Calculated properties

- fluorite-type PtIn2, +2.4% biaxial strain in the (111) plane: BLYP volume per atom 24.8 Å^3/atom; vs experiment: unstrained PtIn2 (Fm-3m): volume 21.37 Å³/atom (diffraction)
- HgP2 in Pna21, -0.75% uniaxial strain along [001]: r2SCAN volume per atom 23.0 Å^3/atom
- orthorhombic ordered In0.25Al0.75Sb in Pmm2, -0.8% uniaxial strain along [100]: PET-MAD-S 1.6 (machine-learned potential) volume per atom 30.7 Å^3/atom
- Au in Fm-3m, +1.5% biaxial strain in the (111) plane: N12 volume per atom 17.5 Å^3/atom; vs experiment: unstrained Au (Fm-3m): volume 16.96 Å³/atom (diffraction)
- SrPtZn2Si in I4mm: r2SCAN volume per atom 19.3 Å^3/atom
- luzonite-type Ga0.75Al0.25As: GFN1-xTB (tight binding) volume per atom 23.4 Å^3/atom
- rhombohedral hafnium gallium carbide (Hf5Ga2C3) in R-3m, at 8 GPa: HSE06 volume per atom 14.9 Å^3/atom
- tetragonal Ag-Cu-Sn compound Ag2Cu2Sn in I4mm: r2SCAN volume per atom 16.5 Å^3/atom
- trigonal Y-Pt-Pd-Ga compound Y2Pt3PdGa2 in P3m1: PBEsol volume per atom 18.2 Å^3/atom
- In3Te4 in R-3m, +1% biaxial strain in the (0001) plane: optB86b-vdW volume per atom 31.2 Å^3/atom
- tetragonal Ir-In compound IrIn2 in P4/mmm: PBEsol volume per atom 20.0 Å^3/atom
- trigonal CoAg3C6P6 in P-31m: PET-OMat-S (machine-learned potential) (remark: doubtful: it relaxed to a cell whose proportions differ from the given one's by over 8%) volume per atom 23.0 Å^3/atom
- orthorhombic ordered Rb0.5K0.5BrF in Cmcm, -1.5% biaxial strain in the (100) plane: PET-MAD-S 1.6+D3(BJ) (machine-learned potential) volume per atom 24.3 Å^3/atom
- OsAu5 in Cmmm: MACE-MPA-0 (machine-learned potential) volume per atom 17.4 Å^3/atom
- orthorhombic Mg-Zr-Pd-Zn compound Mg5ZrPd3Zn3 in Imm2: PBEsol volume per atom 16.7 Å^3/atom
- tetragonal Ba-Mg-Au compound BaMgAu in P4/nmm: HSE06 volume per atom 32.1 Å^3/atom